Simulation summary

## TiCrP (space group P6̄2m, #189)
r²SCAN results
remark: without LO-TO splitting
maximum zone-center phonon frequency (no LO-TO splitting): 453 cm-1

## ZnGa₂Te₃S (space group P1, #1)
r²SCAN+rVV10 results
remark: without LO-TO splitting
maximum zone-center phonon frequency (no LO-TO splitting): 317 cm-1

## magnesium metasilicate (MgSiO₃) (space group Pbca, #61)
r²SCAN results
remark: without LO-TO splitting
maximum zone-center phonon frequency (no LO-TO splitting): 1151 cm-1
experiment: highest zone-centre phonon = 1152 cm⁻¹ (60 K, polarised infrared reflectance)

## Sr₂Ag₂IrO₆ (space group C2/m, #12)
r²SCAN results
remark: has imaginary modes; without LO-TO splitting
maximum zone-center phonon frequency (no LO-TO splitting): 683 cm-1

## Hf₅GaSb₃ (space group P6₃/mcm, #193)
r²SCAN results
remark: without LO-TO splitting
maximum zone-center phonon frequency (no LO-TO splitting): 233 cm-1

## MoO(P₂O₇) (space group C2/m, #12)
r²SCAN+rVV10 results
remark: without LO-TO splitting
maximum zone-center phonon frequency (no LO-TO splitting): 1301 cm-1

## Ca₄MnF₁₀ (space group R3̄m, #166)
r²SCAN+U results
remark: without LO-TO splitting
maximum zone-center phonon frequency (no LO-TO splitting): 456 cm-1

## CuZn₂MnS₄ (space group I4̄2m, #121)
r²SCAN results
remark: without LO-TO splitting
maximum zone-center phonon frequency (no LO-TO splitting): 332 cm-1

## Mg2MnHfO6 (space group R3)
r²SCAN+U results
remark: without LO-TO splitting
maximum zone-center phonon frequency (no LO-TO splitting): 752 cm-1

## CaMoF₆ (space group R3̄, #148)
r²SCAN+U results
remark: without LO-TO splitting
maximum zone-center phonon frequency (no LO-TO splitting): 628 cm-1

## RbLaSiS4 (space group Pnma)
r²SCAN+rVV10 results
remark: has imaginary modes; without LO-TO splitting
maximum zone-center phonon frequency (no LO-TO splitting): 570 cm-1

## MnIn₃O₆ (space group R3̄, #148)
r²SCAN+U results
remark: without LO-TO splitting
maximum zone-center phonon frequency (no LO-TO splitting): 624 cm-1

## TiMo2Se4S2 (space group P3m1)
r²SCAN+rVV10 results
remark: has imaginary modes; without LO-TO splitting
maximum zone-center phonon frequency (no LO-TO splitting): 406 cm-1

## alpha-trigermanium tetranitride
r²SCAN results
remark: without LO-TO splitting
maximum zone-center phonon frequency (no LO-TO splitting): 900 cm-1
experiment: Ge3N4 (Fd-3m): highest zone-centre phonon = 854 cm⁻¹ (polycrystal, Raman)

## Cu₂MnGaTe₄ (space group I4̄2m, #121)
r²SCAN+rVV10 results
remark: without LO-TO splitting
maximum zone-center phonon frequency (no LO-TO splitting): 215 cm-1

## LaRhP (space group I41md)
r²SCAN results
remark: without LO-TO splitting
maximum zone-center phonon frequency (no LO-TO splitting): 316 cm-1

## BaYCuCoO5 (space group P4mm)
r²SCAN+U results
remark: without LO-TO splitting
maximum zone-center phonon frequency (no LO-TO splitting): 651 cm-1

## rock-salt rubidium fluoride (space group Fm3̄m, #225)
r²SCAN results
remark: without LO-TO splitting
maximum zone-center phonon frequency (no LO-TO splitting): 158 cm-1
experiment: highest zone-centre phonon = 156 cm⁻¹ (far-infrared reflection)

## Ge₇F₁₆ (space group Cc, #9)
r²SCAN+rVV10 results
remark: without LO-TO splitting
maximum zone-center phonon frequency (no LO-TO splitting): 623 cm-1

## BaSn2VF8 (space group P-1)
r²SCAN+U results
remark: without LO-TO splitting
maximum zone-center phonon frequency (no LO-TO splitting): 470 cm-1

## copper aluminium ditelluride (CuAlTe₂) (space group Pm, #6)
r²SCAN+rVV10 results
remark: without LO-TO splitting
maximum zone-center phonon frequency (no LO-TO splitting): 351 cm-1

## Mn3Pd5 (space group Cmmm)
r²SCAN results
remark: without LO-TO splitting
maximum zone-center phonon frequency (no LO-TO splitting): 225 cm-1

## LiScS₂ (space group R3̄m, #166)
r²SCAN results
remark: without LO-TO splitting
maximum zone-center phonon frequency (no LO-TO splitting): 372 cm-1

## CdGa₄Sb₄S (space group R3m, #160)
r²SCAN+rVV10 results
remark: without LO-TO splitting
maximum zone-center phonon frequency (no LO-TO splitting): 333 cm-1

## TbBi2O4Br (space group P4/mmm)
r²SCAN results
remark: without LO-TO splitting
maximum zone-center phonon frequency (no LO-TO splitting): 543 cm-1

## yttrium oxytungstate (Y₂WO₆) (space group P2₁2₁2₁, #19)
r²SCAN results
remark: without LO-TO splitting
maximum zone-center phonon frequency (no LO-TO splitting): 837 cm-1

## AsOF (space group Cc, #9)
r²SCAN+rVV10 results
remark: without LO-TO splitting
maximum zone-center phonon frequency (no LO-TO splitting): 794 cm-1

## NiCo₄S₈ (space group F4̄3m, #216)
r²SCAN results
remark: without LO-TO splitting
maximum zone-center phonon frequency (no LO-TO splitting): 380 cm-1

## Ni₂MnGa (space group I4/mmm, #139)
r²SCAN results
remark: without LO-TO splitting
maximum zone-center phonon frequency (no LO-TO splitting): 269 cm-1

## BiCu3Se4 (space group Pmn21)
r²SCAN results
remark: without LO-TO splitting
maximum zone-center phonon frequency (no LO-TO splitting): 210 cm-1

## double perovskite La₂ZnRhO₆
r²SCAN results
remark: without LO-TO splitting
maximum zone-center phonon frequency (no LO-TO splitting): 642 cm-1

## Y₂Ag₃ScTe₆ (space group C2/m, #12)
r²SCAN+rVV10 results
remark: has imaginary modes; without LO-TO splitting
maximum zone-center phonon frequency (no LO-TO splitting): 206 cm-1